Computed values

[DFT (PBE)] hexagonal Fe1 Ge1 Sc1 [P6̄2m], uniaxial [0001] strain of +0.8%: D(E) averaged from about 0.2 eV below to about 0.2 eV above EF = 1.002 states/eV per atom, DOS spin polarization near EF = -50.55 %, maximum atom-resolved spin moment = 1.966 μB, strain energy = 0.304 meV per atom, tension-positive uniaxial stress = 0.872 GPa [experimental value: Fe1 Ge1 Sc1 (P-62m): ordered moment 0.53 μB (for Fe, at 4 K, by neutron diffraction, on a single crystal)]
[DFT (PBEsol)] trigonal Co2 Cu2 Ni1 [P3m1], +1.5% [0001] uniaxial strain, lateral dimensions fixed (remark: doubtful): D(E) averaged from about 0.2 eV below to about 0.2 eV above EF = 0.853 states/eV per atom, DOS spin polarization near EF = -61.24 %, strain energy = 2.616 meV per atom
[DFT (PBEsol)] Zn2SSe [R3m]: formation energy per atom = -0.7 eV per atom
[DFT (PBE)] cubic Fe2 Hf1 [Fd3̄m] (remark: doubtful: it includes the strain energy of another functional's geometry): formation energy per atom = -0.3 eV per atom
[DFT (PBE)] rhombohedral Ge1 Mg2 O6 Ti1 [R3], -2.4% isotropic strain within the (101̄0) plane (remark: doubtful): reciprocal of the direction-averaged inverse hole effective mass = 1.473 m0
[DFT (PBE)] monoclinic Al4 As1 P3 [Cm], with the lattice vectors of Ga₄P₃As: average nearest-neighbor distance = 2.395 Å, average nearest-neighbor distance at the 4-coordinate Al site = 2.410 Å
[DFT (PBEsol)] tetragonal Hf1 N4 Ti3 [P4/mmm], -1.5% isotropic strain within the (100) plane: D(E) averaged from about 0.2 eV below to about 0.2 eV above EF = 0.398 states/eV per atom
[DFT (PBEsol)] monoclinic Co1 Fe4 Ni1 [Pm], under +4.5% shear between [100] and [010]: calculated energy band gap = 0.0 eV
[DFT (LDA)] tetragonal Mo1 N2 V1 [P4/mmm], at 3 gigapascals (remark: doubtful): Fermi-surface average of vF = 4.028 10⁵ m/s, maximum atom-resolved spin moment = 0.000 μB
[WC] GaSn [P63/mmc]: average volume per atom = 24 Å³/atom
[SevenNet-l3i5+D3(BJ) (machine-learned potential)] trigonal Hf1 S2 Se2 Sn1 [P3m1], -3.6% isotropic strain within the (0001) plane: average volume per atom = 22 Å³/atom
[DFT (r2SCAN)] orthorhombic Hf3 Nb1 O8 [Amm2]: crystallographic density Dx = 9.640 g/cm³, average nearest-neighbor distance = 2.040 Å, lattice parameter along the a axis = 3.561 Å, cell length b = 7.111 Å, unit-cell parameter c = 10.29 Å, average nearest-neighbor distance at the 4-coordinate Nb site = 2.029 Å
[DFT (PBEsol)] tetragonal Al1 Tc2 [I4/mmm], uniaxial [001] strain of -1.5%: D(E) averaged from about 0.2 eV below to about 0.2 eV above EF = 0.543 states/eV per atom, Fermi-surface average of vF = 4.384 10⁵ m/s, strain energy = 1.669 meV per atom, tension-positive uniaxial stress = -2.444 GPa
[GFN1-xTB (tight binding)] hexagonal Mo1 Pt1 S4 [P6̄m2] (remark: doubtful: it relaxed to a cell whose proportions differ from the given one's by over 8%): D(E) averaged from about 0.2 eV below to about 0.2 eV above EF = 0.553 states/eV per atom
[CHGNet 0.3.0 (machine-learned potential)] cubic Ru1 Si2 [Fm3̄m], with the lattice vectors of CoSi₂: elastic stiffness coefficient c11 = 11.51 GPa, elastic stiffness coefficient c12 = 140.7 GPa, elastic stiffness coefficient c44 = -364.9 GPa
[DFT (PBEsol)] bcc Fe [Im3̄m], +1.5% isotropic strain within the (111) plane (remark: doubtful): strain energy = 6.488 meV per atom
[PET-OMat-S (machine-learned potential)] rhombohedral Al4 Ni1 Ru1 [R3̄m], +1% isotropic strain within the (101̄0) plane: strain energy = 1.620 meV per atom, average in-plane stress (tensile positive) = 1.567 GPa
[MACE-MPA-0 (machine-learned potential)] hexagonal Ge1 Mo1 Pd1 [P6̄2m] (remark: doubtful: it relaxed to a cell whose proportions differ from the given one's by over 8%): G_VRH = 65.07 GPa, Young's modulus (Voigt–Reuss–Hill average) = 176.2 GPa, elastic stiffness coefficient c11 = 290.2 GPa, elastic stiffness coefficient c12 = 152.6 GPa, elastic stiffness coefficient c13 = 183.1 GPa, elastic stiffness coefficient c33 = 207.8 GPa
[DFT (r2SCAN)] cubic Br6 Os1 Rb2 [Fm3̄m]: D(E) averaged from about 0.2 eV below to about 0.2 eV above EF = 0.608 states/eV per atom, DOS spin polarization near EF = -100 %, maximum atom-resolved spin moment = 1.256 μB
[MACE-MPA-0 (machine-learned potential)] cubic Pt1 Ti2 [Fm3̄m]: B0 = 112 GPa
[HSE06+D3(BJ)] tetragonal As3 Ga1 In2 [I4̄m2]: calculated direct gap Eg,dir = 0.318 eV
[DFT (LDA)] Mo1 S2, sheet, with the lattice vectors of MoSe₂: ionisation energy = 5.9 eV
[WC] hexagonal Ga1 Zn5 [P6̄m2], uniaxial [11̄00] strain of -4.5%: tension-positive uniaxial stress = -6.887 GPa
[DFT (r2SCAN)] trigonal Li13 Sn5 [P3̄m1], at 6 gigapascals: lattice parameter along the a axis = 4.455 Å, unit-cell parameter c = 16.29 Å, crystallographic density Dx = 4.055 g/cm³, average nearest-neighbor distance = 2.665 Å, smallest first-neighbour distance of lithium = 2.629 Å, largest Li–ligand distance in the first coordination shell = 3.254 Å [experimental value: Li13 Sn5 (P-3m1) at ambient pressure: a = 4.7, c = 17.12 Å (diffraction), density 3.46 g/cm³]
[DFT (PBEsol)] trigonal Al1 Ga1 In1 P3 [P3m1] (remark: doubtful): low-frequency dielectric constant = 12
[DFT (r2SCAN)] orthorhombic Mn2 O8 S1 Se1 [Amm2], +2% isotropic strain within the (001) plane: lattice parameter along the a axis = 6.919 Å, cell length b = 5.552 Å, unit-cell parameter c = 8.027 Å, crystallographic density Dx = 3.757 g/cm³, average nearest-neighbor distance = 1.649 Å, smallest first-neighbour distance of selenium = 1.640 Å
[DFT (PBE)] trigonal Ge5 Si3 [P3m1], uniaxial [0001] strain of -3.6% (remark: without LO-TO splitting): ω_max(Γ) = 458 cm^-1
[PET-OMat-S+D3(BJ) (machine-learned potential)] Ga2B3N4P [Imm2]: formation energy per atom = -0.5 eV per atom
[rVV10] orthorhombic Ge1 O2 Zn1 [Pmma]: formation energy per atom = -1.1 eV per atom
[PW91] cubic Ca1 O6 Sn2 Sr1 [Fm3̄m]: G_VRH = 87.37 GPa, Young's modulus (Voigt–Reuss–Hill average) = 219.5 GPa, elastic stiffness coefficient c11 = 292.2 GPa, elastic stiffness coefficient c12 = 78.96 GPa, elastic stiffness coefficient c44 = 76.46 GPa
[MACE-MPA-0 (machine-learned potential)] hexagonal Cd1 In2 O6 Sn1 [P6̄m2]: average volume per atom = 14 Å³/atom
[r²SCAN+D3(BJ)] tetragonal Al1 P1 S4 [P4̄2c]: calculated direct gap Eg,dir = 3.286 eV